First-principles data

Ca2La2O5 in Cmcm, orthorhombic; r2SCAN; formation energy -3.39 eV atom⁻¹
LaMn3Ni3 in P6_3/mmc, hexagonal; r2SCAN; net magnetization 0.00 Bohr magnetons per atom
Ni7Ti2O11 in C2/m, monoclinic; r2SCAN+U; theoretical Eg 2.78 eV
Mn3CrS4 in Pmn2_1, orthorhombic; r2SCAN; maximum atomic magnetic moment μ_max 4.11 Bohr magnetons; magnetization 0.07 T; energetic preference for ferromagnetism over the lowest-lying alternative ordering -149 meV per magnetic atom
Lu2Cr3O12 in I-4, tetragonal, NSP calculation; r2SCAN+U; cell volume per atom 23.7 Å^3/atom
ZrNi2Ge2 in I4/mmm, tetragonal; r2SCAN; G-modulus 62 GPa; Young's modulus of elasticity 165 GPa
WTe2 (tungsten telluride) in Pa-3, cubic; r2SCAN+rVV10; theoretical Eg 0.00 eV; vs experimental value: WTe2 (Pmn21): band gap = 0.07 eV (nanostructure, 1 layer, micro-focus laser ARPES at 30-40 K)
Ac2NiReO6 in P2_1/c, monoclinic; r2SCAN+U; cell volume per atom 13.0 Å^3/atom
Li5Ga2 in R-3m, compare: mixture; PBEsol; V0 (PBEsol) 15.31 Å^3/atom; PBEsol formation energy -0.262 eV atom⁻¹
Pd3TlH in Pm-3m, cubic; r2SCAN; net magnetization 0.00 Bohr magnetons per atom
CsTcCl6 in C2/c, monoclinic; r2SCAN+rVV10 (remark: the magnetic order is undecided); maximum atomic magnetic moment μ_max 1.50 Bohr magnetons; magnetization 0.11 T; unsigned degree of spin polarisation at EF 100 %; energetic preference for ferromagnetism over the lowest-lying alternative ordering 3.8 meV per magnetic atom
CrNbS2Cl4 in Fdd2, orthorhombic; PBE; maximum atomic magnetic moment μ_max 2.58 Bohr magnetons; magnetization 0.00 T; energetic preference for ferromagnetism over the lowest-lying alternative ordering -2 meV per magnetic atom
Fe2O(AsO4) in Pnma, orthorhombic; r2SCAN+U; net magnetization 0.00 Bohr magnetons per atom
Sr2CuTeO6 (strontium copper tellurate) in I4/m, tetragonal; HSE06; formation energy -1.87 eV atom⁻¹
LuCuO2 in P6_3/mmc, hexagonal; PBE; formation energy -2.34 eV atom⁻¹
MnFe2N in C222_1, orthorhombic; r2SCAN; maximum atomic magnetic moment μ_max 2.98 Bohr magnetons; magnetization 0.00 T; unsigned degree of spin polarisation at EF 0.0 %; energetic preference for ferromagnetism over the lowest-lying alternative ordering -8 meV per magnetic atom